Crystal  Space group  System  Method  Remark  Result  experiment
HfMn6Sn6  No. 191  -  optB88-vdW  -  magnetic moment 0.97 μB/atom  -
CuPt-ordered InP0.5As0.5  -  -  PBE+D3(BJ)  -  energy relative to the P3m1 structure -1.53 meV/atom  -
AgAl2Cu4Ni  No. 160  -  PET-OMat-S (machine-learned potential)  -  elastic constant C44 30.95 GPa; Poisson's ratio (Hill average) 0.389; longitudinal speed of sound in a polycrystal 4.803 km/s; transverse speed of sound in a polycrystal 2.046 km/s; elastic Debye temperature 293.1 K  -
CoLiOSe  No. 160  under 4.5 GPa pressure  DFT-PBEsol  -  electron effective mass 1.80 m_e  -
TiCoPtAl  P4mm  -  MACE-MPA-0 (machine-learned potential)  -  lowest optical phonon at the zone centre (negative if imaginary) 126.0 cm⁻¹  -
Ge2S8TiZr  No. 71  -  DFT-r2SCAN  doubtful: it includes the strain energy of another functional's geometry  formation energy -0.79 eV/atom  -
ordered Mg0.5Zn0.5O  No. 156  biaxially strained by +2% in the (0001) plane  DFT (LDA)  -  electron effective mass 0.24 m_e  -
bridgmanite (MgSiO3)  Pnma  -  DFT-PBEsol  -  density 4.072 g/cm³; mean distance to the nearest neighbour 1.839 Å; lattice constant a 4.944 Å; lattice constant b 6.917 Å; lattice constant c 4.789 Å; shortest distance from Mg to another atom 2.020 Å  density 4.108 g/cm³ (orthorhombic perovskite, single crystal, 298 K), a = 4.929 Å (single crystal, single-crystal XRD, on the paper's own axes)
SiSnTe  -  nanosheet  DFT (LDA)  -  work function 5.09 eV  -
YInGa4N6  Cm  -  DFT-PBE  -  calculated smallest direct gap 1.389 eV  -
HfN4VZr2  No. 12  -  SCAN  -  calculated band gap 0.00 eV  -
GePb2Se3  No. 156  P3m1 configuration, 33% heteroatomic pairs  PET-MAD-S 1.6 (machine-learned potential)  -  highest zone-centre vibration of the computed cell 186.3 cm⁻¹  -
Mg4SSeTe2  No. 156  -  mBJ  -  electron effective mass 0.30 m_e  -
KCaI3 (potassium calcium iodide)  No. 127  -  PW91  -  shear modulus (Hill average) 7.61 GPa; Young's modulus (Hill average) 19.77 GPa; elastic constant C11 22.79 GPa; elastic constant C12 14.73 GPa; elastic constant C13 8.92 GPa  -
MgTiO3 (magnesium titanate)  No. 99  -  AM05  without LO-TO splitting  highest zone-center phonon 826 cm-1  MgTiO3 (R-3): highest zone-centre phonon 714 cm⁻¹ (powder, 293 K, Raman spectroscopy)
HfO5W  No. 31  -  HSE06@PBE  -  calculated smallest direct gap 2.504 eV  -
2H beta-gallium selenide  -  under 0.5 GPa pressure  PBE+D3(BJ)  -  hole mass (harmonic mean over directions) 0.207 m_e  GaSe (hexagonal, P63/mmc) at ambient pressure: hole mass 0.2 m_e (along c)
Cr2HfN4W  No. 156  biaxially strained by -3% in the (0001) plane  DFT-PBEsol  doubtful  density of states within about 0.4 eV of the Fermi level 0.458 states/eV per atom; energy relative to the unstrained cell 38.44 meV/atom; mean in-plane stress, positive in tension -22.75 GPa  -
CH  No. 164  -  r2SCAN+rVV10  -  calculated band gap 3.89 eV  -
NbP  P-6m2  -  DFT-r2SCAN  -  density of states within about 0.2 eV of the Fermi level 0.218 states/eV per atom; mean Fermi velocity 3.490 10⁵ m/s; shear modulus (Hill average) 119.5 GPa; Young's modulus (Hill average) 296.9 GPa; energy relative to the I41md structure 7.36 meV/atom; Poisson's ratio (Hill average) 0.243  -
YPb2  Cmce  -  SevenNet-0 (machine-learned potential)  -  formation energy -0.36 eV/atom  YPb2 (phase not stated): formation enthalpy -111.7 kJ/mol (direct isoperibol calorimetry)
Br2H8N4Zn  No. 12  biaxially strained by +2% in the (001) plane, cell otherwise fixed  DFT (LDA)  doubtful  hole mass (harmonic mean over directions) 1.403 m_e  -
alpha-lithium aluminum oxide  -  -  LDA (VWN)  -  calculated band gap 6.41 eV  -
C2Si2SnV  No. 156  -  DFT-PBEsol  -  formation energy 0.57 eV/atom  -